DFT results

Formula, Space group, System, Method, Remark, Result, experiment
orthorhombic Ge1 O4 Sn1, Cmmm, +0.75% uniaxial strain along [010], PW91, -, calculated Eg (direct) 0.595 eV, -
monoclinic Cr1 Mo1 P4 Ta2, Pm, -, DFT-PBEsol, doubtful, calculated energy gap 0.0 eV, -
rhombohedral Bi2 Ni2 Sr1 Ti1, R3m, -1.6% biaxial strain in the (0001) plane, MACE-MPA-0 (machine-learned potential), -, strain energy Es 4.505 meV atom⁻¹; mean in-plane stress σ∥ (positive = tensile) -1.950 GPa, -
tetragonal Ge1 O4 Si1, I-4, on the lattice of SnSiO4, DFT-PBE, -, hole effective mass mh* harmonically averaged over directions 3.767 m₀, -
HfWCSi, R3m, +2% uniaxial strain along [1-100], MACE-MPA-0 (machine-learned potential), -, V/N 14 Å3/atom, -
cubic Ga3 O4, Fd-3m, +0.8% uniaxial strain along [001], MACE-MPA-0 (machine-learned potential), -, strain energy Es 0.231 meV atom⁻¹; tension-positive uniaxial stress 0.819 GPa, -
cubic Ba2 O6 Ti1 Zr1, Fm-3m, -, DFT-PBEsol, -, calculated energy gap 2.4 eV, "Ba2 O6 Ti1 Zr1 (alloy, Pm-3m): band gap = 3.3 eV (diffuse reflectance)"
Ta3IrO8, P2/m, -, PW91, doubtful, average DOS within approximately ±0.4 eV of the Fermi level 0.332 states/eV per atom, -
trigonal Mg4 S3 Te1, P3m1, -, DFT-PBEsol, -, CBM effective mass 0.24 m₀, -
PbHfO2S, P4/mmm, at 5 GPa, HSE06@PBE, -, calculated Eg (direct) 1.912 eV, -
rutile-type ZrO2, P42/mnm, -, DFT-PBE, -, V/N 13 Å3/atom, ZrO2 (P21/c): volume = 11.74 Å³/atom (diffraction)
trigonal As2 Ca4 S1, P3m1, -, SevenNet-0 (machine-learned potential), -, V/N 37 Å3/atom, -
ZrN, P63/mmc, -, DFT (LDA), -, V/N 12 Å3/atom, ZrN (Fm-3m): volume = 11.99 Å³/atom (diffraction)
hexagonal Ge2 W1 Zr1, P-6m2, -, DFT-PBE, doubtful: the cell is unstable against strain in DFT, elastic stiffness c11 144.8 GPa; elastic stiffness c12 167.8 GPa; elastic stiffness c13 108.7 GPa; elastic stiffness c33 169.2 GPa; elastic stiffness c44 83.08 GPa, -
karrooite (magnesium dititanate), -, +4.5% shear strain between [010] and [001], rigid-ion Morse (force field), -, strain energy Es 4.760 meV atom⁻¹; shear stress τ 2.936 GPa, -
Zr2CS2, I4/mmm, on the lattice of Ti2CS2, MS2, doubtful, average DOS within approximately ±0.2 eV of the Fermi level 0.088 states/eV per atom, -